Computed values

With rSCAN, we obtain for Cu<sub>2</sub>Co in I4/mmm a calculated E<sub>gap</sub> of 0.00 eV.

Calculations on InTe in P-6m2 with HSE06@PBE (remark: doubtful: differences from other cells or methods may come from unequal k-meshes, smearings or other settings) yield a calculated E<sub>gap</sub> of 0.72 eV. In experiments on InTe (I4/mcm), the band gap is 0.22 eV (polycrystal, optical absorption).

With HSE06, we obtain for TaLiO<sub>3</sub> in Cmcm a calculated E<sub>gap</sub> of 5.27 eV. As measured, TaLiO3 (R3c) has a band gap of 4.7 eV.

Calculations on zinc-blende AlN with PBE0 yield a calculated E<sub>gap</sub> of 5.29 eV. As measured, AlN (F-43m) has a band gap of 5.4 eV (zincblende, 0 K).

With HSE06@PBE, we obtain for PtSnS<sub>4</sub> in P2/m a calculated E<sub>gap</sub> of 1.28 eV.

With r2SCAN, we obtain for rhombohedral FeBiO<sub>3</sub> a calculated E<sub>gap</sub> of 1.86 eV.

With PBE, we obtain for ordered Mg<sub>0.25</sub>Hg<sub>0.75</sub>S<sub>0.5</sub>Se<sub>0.5</sub> in P3m1 a calculated E<sub>gap</sub> of 0.00 eV.

With LAK, we obtain for KRe2S6 in Fd-3m (at 8 GPa) a calculated E<sub>gap</sub> of 0.00 eV.

Calculations on lonsdaleite-type Sn (started as P63/mmc) with PBEsol yield a calculated E<sub>gap</sub> of 0.00 eV. In experiments on Sn (Fd-3m), the band gap is 0 eV (at an unstated temperature).

Calculations on Pd<sub>2</sub>LaGe<sub>2</sub> in I4/mmm (on the lattice of LaNi2Ge2) with LDA (VWN) yield a calculated E<sub>gap</sub> of 0.00 eV. In the lab, unstrained Pd2LaGe2 (I4/mmm) shows a band gap of 0 eV (a metal, no gap).

With PBE, we obtain for Al<sub>8</sub>EuCa in Cmmm (on the lattice of SrEuAl8) a calculated E<sub>gap</sub> of 0.00 eV.

Calculations on ordered In<sub>0.5</sub>Ga<sub>0.5</sub>P<sub>0.75</sub>Sb<sub>0.25</sub> in Amm2 (+3% biaxial strain in the (010) plane, other dimensions held) with LAK (remark: doubtful: so small a gap may close between the k-points) yield a calculated E<sub>gap</sub> of 0.09 eV.

With rSCAN, we obtain for Sn<sub>8</sub>AuSb in C222 a calculated E<sub>gap</sub> of 0.00 eV.

With r2SCAN, we obtain for Ag6STeI2 in C2 a calculated E<sub>gap</sub> of 0.81 eV.

With HSE06+D3(BJ), we obtain for ordered MgSe<sub>0.5</sub>Te<sub>0.5</sub> in Pmn2<sub>1</sub> a calculated E<sub>gap</sub> of 2.85 eV.

Calculations on CdSnSSe in P-6m2 (at 4 GPa) with rev-vdW-DF2 yield a calculated E<sub>gap</sub> of 0.00 eV.

Calculations on zinc-blende GaN in F-43m with PBEsol yield a calculated E<sub>gap</sub> of 1.72 eV. Experimentally, GaN (F-43m) has a band gap of 3.3 eV (zincblende, 0 K).

With optB88-vdW, we obtain for W<sub>7</sub>Al in Cmmm a calculated E<sub>gap</sub> of 0.00 eV.

Calculations on ordered Ge<sub>0.5</sub>Sn<sub>0.5</sub>S<sub>0.5</sub>Se<sub>0.5</sub> in R3m (+2% biaxial strain in the (0001) plane) with PBEsol (remark: doubtful: the gap is so narrow that the bands may be crossed or inverted) yield a calculated E<sub>gap</sub> of 0.12 eV.

With LDA (VWN), we obtain for 1T-TiSe<sub>2</sub> in P-3m1 (at 1.5 GPa) a calculated E<sub>gap</sub> of 0.00 eV. When TiSe2 (1T, normal state (1x1x1), P-3m1) at ambient pressure is measured, the band gap is 0.08 eV (300 K, ARPES).

With PBEsol, we obtain for ordered Mg<sub>0.2</sub>Cd<sub>0.4</sub>Zn<sub>0.4</sub>Te in Imm2 (+2% biaxial strain in the (001) plane, other dimensions held) a calculated E<sub>gap</sub> of 0.94 eV.

With PBEsol, we obtain for Y<sub>4</sub>O<sub>3</sub>S<sub>3</sub> in P2/m a calculated E<sub>gap</sub> of 0.66 eV.

Calculations on VTaO<sub>5</sub> in P2/m with r2SCAN0 yield a calculated E<sub>gap</sub> of 2.55 eV.

With PBEsol, we obtain for Al<sub>2</sub>Rh in P4/mmm a calculated E<sub>gap</sub> of 0.00 eV.